[r²SCAN+U] rhombohedral TaFeMnMgO6 in R3, no. 146: largest atomic moment = 4.09 μB, lead of parallel spins over the best other order = -89 meV per magnetic atom
[DFT (r2SCAN)] GdZnSi in P-6m2: volume = 20.1 Å³ per atom
[r²SCAN+rVV10] orthorhombic intermetallic Ba3MgTl in Cmcm, no. 63: spin polarisation of the current, negative for the minority spin = 0.00 %, root-mean-square Fermi velocity = 4.00 10⁵ m/s, lowest plasma frequency of any direction = 1.19 eV, resistivity times mean free path = 35.5 10⁻¹⁶ Ω m², resistivity times mean free path, along the best axis = 24.5 10⁻¹⁶ Ω m², resistivity times mean free path, along the worst axis = 142.8 10⁻¹⁶ Ω m²
[hybrid DFT (HSE06)] monoclinic rubidium dititanate in C2/m, no. 12: calculated least direct gap = 5.27 eV, density = 3.84 g/cm³, energy above competing phases = -17 meV/atom
[DFT (r2SCAN)] BaPd3Sn2 in P6mm: net moment = 0.00 μB per atom
[Boltzmann equation in r²SCAN, with S's mass set to 127.6] Cs2S2 in Immm, temperature: 300, mass of: S, mass: 127.6: share of the lattice thermal conductivity that is tunnelling between modes at 300 K by the Boltzmann equation in r2SCAN, with one element's mass changed = 6.58 %, share of the heat-carrying phonons' scattering that is by four-phonon collisions at 300 K by the Boltzmann equation in r2SCAN, with one element's mass changed = 15.1 %, free path beyond which half of the heat is carried at 300 K by the Boltzmann equation in r2SCAN, with one element's mass changed = 16.3 nm, lattice thermal conductivity along a at 300 K by the Boltzmann equation in r2SCAN, with one element's mass changed = 1.35 W/(m K), lattice thermal conductivity along b at 300 K by the Boltzmann equation in r2SCAN, with one element's mass changed = 0.70 W/(m K), lattice thermal conductivity along c at 300 K by the Boltzmann equation in r2SCAN, with one element's mass changed = 0.73 W/(m K)
[r²SCAN+rVV10] tetragonal magnesium cadmium tin arsenide MgCdSn2As4 in I-4, no. 82: lattice thermal conductivity in its best direction at 300 K by the Boltzmann equation in r2SCAN = 7.63 W/(m K)
[TASK] Ga2AlAsTe3 in Cm: calculated excess of the least direct gap over the band gap in TASK = 0.00 eV
[DFT (r2SCAN)] Ga2TcCl6 in Fm-3m: density = 3.30 g/cm³, energy above competing phases = 264 meV/atom, cohesive energy = 3.10 eV/atom
[DFT (r2SCAN)] cubic potassium samarium boride KSmB12 in Fm-3m, no. 225: density = 3.69 g/cm³, energy above competing phases = -61 meV/atom, states at Fermi level = 0.05 per eV per atom
[DFT (r2SCAN)] Ba2GaGeN in P21/m: bulk modulus = 33 GPa
[DFT (r2SCAN)] tetragonal intermetallic CaMg4Au2 in P4_2/mnm, no. 136: bulk modulus = 56 GPa
[DFT (r2SCAN)] orthorhombic strontium iridium germanide Sr2Ir2Ge in Immm, no. 71: bulk modulus = 89 GPa
[DFT (r2SCAN)] monoclinic intermetallic Fe2Ni5 in C2/c, no. 15: density = 8.79 g/cm³, energy above competing phases = 74 meV/atom, cohesive energy = 4.71 eV/atom, states at Fermi level = 0.88 per eV per atom
[r²SCAN+rVV10] BaCdSbF in P4/nmm: volume = 25.5 Å³ per atom [experimental value: volume = 25.53 Å³/atom (200 K, diffraction)]
[phonons alone in r²SCAN, at 300 K] orthorhombic sodium barium silicide NaBaSi in Cmcm, no. 63: mean free path of electrons at 300 K in r2SCAN, with any correction for spin-orbit coupling = 15.3 nm, phonon-limited resistivity at 300 K = 23.45 μΩ cm
[r²SCAN+rVV10] Sc2NiAs in P21/m: bulk modulus = 108 GPa
[G0W0 with spin-orbit coupling] BiScO3 in C2/c: calculated band gap = 4.10 eV
[hybrid DFT (HSE06)] monoclinic rhodium silicide Rh3Si5 in P2_1/c, no. 14: calculated band gap = 0.92 eV
[Boltzmann equation in r²SCAN+rVV10, with Li's mass set to 107.9] orthorhombic SnLi2SeS2 in Cmc2_1, no. 36, temperature: 300, mass of: Li, mass: 107.9: share of the lattice thermal conductivity that is tunnelling between modes at 300 K by the Boltzmann equation in r2SCAN, with one element's mass changed = 5.00 %, share of the heat-carrying phonons' scattering that is by four-phonon collisions at 300 K by the Boltzmann equation in r2SCAN, with one element's mass changed = 15.0 %, free path beyond which half of the heat is carried at 300 K by the Boltzmann equation in r2SCAN, with one element's mass changed = 65.4 nm, lattice thermal conductivity along a at 300 K by the Boltzmann equation in r2SCAN, with one element's mass changed = 2.59 W/(m K), lattice thermal conductivity along b at 300 K by the Boltzmann equation in r2SCAN, with one element's mass changed = 2.60 W/(m K), lattice thermal conductivity along c at 300 K by the Boltzmann equation in r2SCAN, with one element's mass changed = 2.91 W/(m K)
[hybrid DFT (HSE06)] trigonal Ba3Si6O12N2 in P-3, no. 147: volume = 13.9 Å³ per atom
[r²SCAN+D4] HfTi4Se10 in C2/m: energy of formation = -1.35 eV per atom
[hybrid DFT (HSE06)] Cu2HgSnTeS3 in Cm: energy of formation = -0.35 eV per atom
[DFT (r2SCAN)] tetragonal Sr5Ge2Bi in I4/mcm, no. 140: mean absorption of a small sphere in water from 400 to 700 nm = 13.1 μm² per μm³